We ran MACE-MPA-0 (machine-learned potential) on CaMg<sub>4</sub>Sc [F-43m] and found that its cell volume per atom is 26.0 Å^3/atom. When GeSi<sub>5</sub>N<sub>8</sub> [Pm] (biaxially strained by -2% in the (001) plane) is calculated with GFN1-xTB (tight binding), the cell volume per atom is 11.3 Å^3/atom. When Hf<sub>6</sub>TaCr<sub>3</sub>B<sub>8</sub> [P6/mmm] is calculated with GGA-PBE, the lattice parameter a is 8.653 Å and the length of lattice vector c is 3.344 Å. When WMoO6 [P4/nmm] (+1% biaxial strain in the (001) plane, other dimensions held) is calculated with GGA-PBE, the total energy per atom referenced to zero strain is 3.743 meV atom⁻¹ and the mean in-plane normal stress in the tension-positive convention is 4.486 GPa. We ran PET-OMat-S (machine-learned potential) on K<sub>2</sub>AgCoF<sub>6</sub> [Fm-3m] and found that its arithmetic mean of the Voigt and Reuss shear moduli is 14.22 GPa, its isotropic Young's modulus in the Voigt–Reuss–Hill (VRH) scheme is 38.95 GPa, its elastic stiffness c11 is 84.72 GPa, its elastic stiffness c12 is 32.02 GPa, its elastic stiffness c44 is 9.17 GPa and its VRH Poisson's ratio is 0.369. We ran MACE-MPA-0 (machine-learned potential) on PbGeO3 [R32] and found that its cell volume per atom is 13.3 Å^3/atom. Measurements on PbGeO3 (R-3) find a volume of 17.08 Å³/atom (293 K, diffraction). We ran PET-OMAD-S (machine-learned potential) on TiCr<sub>3</sub>Al<sub>2</sub>C<sub>2</sub> [P3m1] (+1.12% [1-100]/[11-20] shear strain) and found that its total energy per atom referenced to zero strain is 0.463 meV atom⁻¹ and its σ<sub>shear</sub> is 1.157 GPa. We ran PBE+U on Li3V3ZnO8 [C2/m] and found that its largest local magnetic moment (spin contribution) is 1.450 Bohr magnetons. When HgSb<sub>3</sub> [Pm-3m] is calculated with DFT-LDA (remark: doubtful: the cell is unstable against strain in DFT), the elastic stiffness c11 is 57.95 GPa, the elastic stiffness c12 is 73.48 GPa and the elastic stiffness c44 is 6.57 GPa. We ran PBE0@PBE on HfZrGe<sub>2</sub>O<sub>8</sub> [I-4m2] (biaxially strained by -4.5% in the (001) plane) and found that its theoretical minimum direct band gap is 6.941 eV. We ran GGA-PBE on Hf<sub>4</sub>NbTa<sub>5</sub>Si<sub>6</sub> [P3] and found that its theoretical electronic band gap is 0.00 eV. We ran GGA-PBE on Sc8InGaN10 [P-1] and found that its formation energy per atom is -1.47 eV per atom. We ran MACE-MPA-0 (machine-learned potential) on HfTaC2 [R-3m] (-1% biaxial strain in the (0001) plane) and found that its cell volume per atom is 11.6 Å^3/atom. When La<sub>2</sub>FeTiO<sub>6</sub> [P4/mmm] is calculated with GGA-PBEsol, the cell volume per atom is 11.4 Å^3/atom. We ran DFT-LDA on PdAu7 [Fm-3m] (remark: without LO-TO splitting) and found that its maximum zone-center phonon frequency (no LO-TO splitting) is 185 cm⁻¹. We ran PET-OMat-S (machine-learned potential) on B20 NiSi [P2<sub>1</sub>3] (+1% strain applied along the [001] axis) and found that its cell volume per atom is 11.4 Å^3/atom. Experiment gives unstrained NiSi (Pnma) a volume of 12.15 Å³/atom (diffraction). When NbCo<sub>2</sub>Al [P4/mmm] (with the lattice vectors of MoCo<sub>2</sub>Al) is calculated with r2SCAN meta-GGA, the DOS within ~0.2 eV of E<sub>F</sub> is 0.601 states/eV per atom and the mean Fermi speed is 4.647 10⁵ m/s. When TlGaSeTe [P-6m2] (under 1 GPa) is calculated with PBE+D3(BJ), the cell volume per atom is 29.3 Å^3/atom. We ran GGA-PBE on LaCo<sub>4</sub>Si<sub>12</sub> [Im-3] and found that its formation energy per atom is -0.18 eV per atom. When vacancy-ordered double perovskite Rb<sub>2</sub>SnBr<sub>6</sub> [Fm-3m] (under 2 GPa) is calculated with optB86b-vdW, the theoretical electronic band gap is 0.87 eV. We ran GW (G0W0@LDA) on CdZnS<sub>2</sub> [P3m1] and found that its theoretical minimum direct band gap is 2.507 eV. We ran DFT-LDA on SiSn [I-4m2] and found that its DOS within ~0.2 eV of E<sub>F</sub> is 0.416 states/eV per atom and its mean Fermi speed is 12.16 10⁵ m/s. When HgAsSe<sub>2</sub> [R-3m] is calculated with GGA-PBE (remark: without LO-TO splitting), the maximum zone-center phonon frequency (no LO-TO splitting) is 183 cm⁻¹. When NiAg<sub>2</sub>Cu<sub>4</sub> [I4mm] (under 4 GPa) is calculated with GGA-PBEsol, the DOS within ~0.2 eV of E<sub>F</sub> is 0.349 states/eV per atom.